Calculations on tetragonal Zr5Ru3 [P4/mmm] with r2SCAN+SOC yield a calculated electronic band gap of 0.00 eV.
Calculations on Ba2SiO4 [I4/mmm] with DFT-PBEsol (remark: doubtful: two programs disagree under PBEsol) yield a heat of formation of -2.79 eV/atom. Experiment gives Ba2SiO4 (Pnma) a formation enthalpy of -2297 kJ/mol, or -3.401 eV/atom (298 K, calorimetry).
With DFT-HSE06, we obtain for tetragonal Hf2CO [P4/mmm] a bulk modulus B_0 of 250 GPa.
With DFT-PBEsol, we obtain for orthorhombic In3GaPSb3 [Amm2] an electronic density of states near the Fermi level (within about 0.4 eV) of 0.139 states/eV per atom, a VRH shear modulus G of 21.61 GPa, a Hill Young's modulus E_H of 56.24 GPa, a VRH Poisson's ratio of 0.301, a Vickers hardness H_V from an empirical formula of 3.263 GPa and a polycrystalline longitudinal sound velocity of 3.725 km/s.
With SOGGA11, we obtain for Ba2AuP [Fm-3m] a frequency of the lowest Γ-point optical mode (negative values denote imaginary frequencies) of 49.28 cm-1 and a birefringence Δn (n_e − n_o) of 0.000.
With DFT-HSE06, we obtain for Cd3HgS2Se2 [R3m] (+3% biaxial strain in the (10-10) plane) a calculated E_g^dir of 0.910 eV, an E_strain of 11.80 meV atom⁻¹ and a mean biaxial stress (tension positive) of 2.299 GPa.
Calculations on Ag2CrO2 [P-3m1] with PBEsol+U yield an atomic volume of 12.9 Å^3/atom.
With DFT-HSE06, we obtain for rhombohedral In3AlSb2As2 [R3m] an atomic volume of 30.2 Å^3/atom.
Calculations on trigonal MgScZr [P3m1] with DFT-PBEsol yield a heat of formation of 0.01 eV/atom.
Calculations on stannite Cu2CdGeTe4 (under an applied pressure of 1.5 GPa) with DFT-r2SCAN yield a ΔV/V of -2.696 %.
Calculations on TlAuI2 [C2/m] with DFT-r2SCAN yield a lattice parameter a of 9.440 Å, a unit-cell edge length b of 6.190 Å, a length of lattice vector c of 6.376 Å, a density of 6.441 g/cm3, a mean nearest-neighbour (NN) spacing of 2.730 Å and a conventional unit cell angle β of 115.0 deg.
Calculations on VIr2Zn [P4/mmm] (at 4 GPa) with r2SCAN+D3(BJ) yield an atomic volume of 13.3 Å^3/atom.
Calculations on monoclinic Sr2ZnCd3Al2Si2 [C2] with DFT-r2SCAN yield a density of 5.117 g/cm3, a mean nearest-neighbour (NN) spacing of 2.739 Å, a lattice parameter a of 6.305 Å, a unit-cell edge length b of 11.24 Å, a length of lattice vector c of 6.301 Å and a conventional unit cell angle β of 90.04 deg.
With DFT-HSE06, we obtain for monoclinic Ba2La2O2S3 [C2/m] a calculated electronic band gap of 3.23 eV.
Calculations on Sr2Ge4Sb3As [Cm] with DFT-r2SCAN yield a VRH shear modulus G of 28.97 GPa, a Hill Young's modulus E_H of 70.72 GPa, a VRH Poisson's ratio of 0.221, a polycrystalline longitudinal sound velocity of 3.845 km/s and an isotropic aggregate V_S of 2.303 km/s.
Calculations on hcp Cd with DFT-HSE06 yield an atomic volume of 22.6 Å^3/atom. As measured, it has a volume of 21.59 Å³/atom (diffraction).